| compound | space group | case | measured | method | volume per atom [Å^3/atom] |
|---|---|---|---|---|---|
| Ag2Na2Cl3Br | Pmm2 | - | - | MACE-MPA-0 (machine-learned potential) | 23.8 |
| TiTaAl2 | Pmmm | external pressure of 3 GPa | - | SevenNet-0 (machine-learned potential) | 16.1 |
| LuCo2GeSi | I4mm | - | - | MACE-MPA-0 (machine-learned potential) | 14.9 |
| RbLuAg8Sb4 | C2/m | - | - | PET-OMAD-S (machine-learned potential) | 22.0 |
| L12 Fe3Ni | - | - | - | PET-OMat-S (machine-learned potential) | 11.6 |
| Mo3TiS5Se3 | P3m1 | - | - | rVV10 | 19.6 |
| TaNb3Si3Ge | Pm | -1.2% uniaxial strain along [001] | - | DFT (r2SCAN) | 16.3 |
| In3GaTe2Se2 | P3m1 | (0001)-plane biaxial strain: -0.5% | - | PET-OMAD-S+D3(BJ) (machine-learned potential) | 28.7 |
| ZrTiN2 | R-3m | - | - | DFT-PBE | 10.8 |
| NaLiClBr | R3m | external pressure of 1 GPa | - | DFT-PBE | 21.2 |
| RuCo3NiSi10 | Cm | at 8 GPa | - | GFN1-xTB (tight binding) | 13.7 |
| TiIrSi2 | P2_1/m | +1.5% strain applied along the [001] axis | - | DFT-PBEsol | 14.0 |
| Ge3SiO8 | Cmmm | (100)-plane biaxial strain: +1% | - | PET-OMat-S (machine-learned potential) | 9.5 |
| Cd5Se4Te | I-4m2 | - | - | DFT-PBEsol | 29.4 |
| cubic perovskite BTO | - | Imma input cell, applied pressure 4 GPa | BaTiO3 (Pm-3m) at ambient pressure: volume = 12.86 Å³/atom (diffraction) | DFT (r2SCAN) | 12.5 |
| copper(I) selenide (Cu2Se) | Pn-3m | - | Cu2Se (F-43m): volume = 16.60 Å³/atom (diffraction) | revPBE | 25.9 |
| ZrSiC2 | P3m1 | (0001)-plane biaxial strain: -1% | - | DFT-PBEsol | 12.9 |
| Al2AsSb | R3m | (10-10)-plane biaxial strain: +0.8% | - | DFT-PBE | 27.1 |
| BiGaN2 | R-3m | - | - | PET-MAD-S 1.6 (machine-learned potential) | 12.8 |
| TiPt3SSe7 | Pm | external pressure of 3 GPa | - | PBE+D3(BJ) | 19.1 |
| Hf2NbCN2 | Imm2 | - | - | DFT-PBEsol | 11.3 |
| SnGeSi2O8 | Pm | - | - | DFT-PBEsol | 9.3 |
| Ti4Co5Ni | P4/mmm | (110)-plane biaxial strain: -0.5% | - | DFT-PBEsol | 12.0 |
| Pb3Si4C5Ge2 | Cm | - | - | MACE-MPA-0 (machine-learned potential) | 16.9 |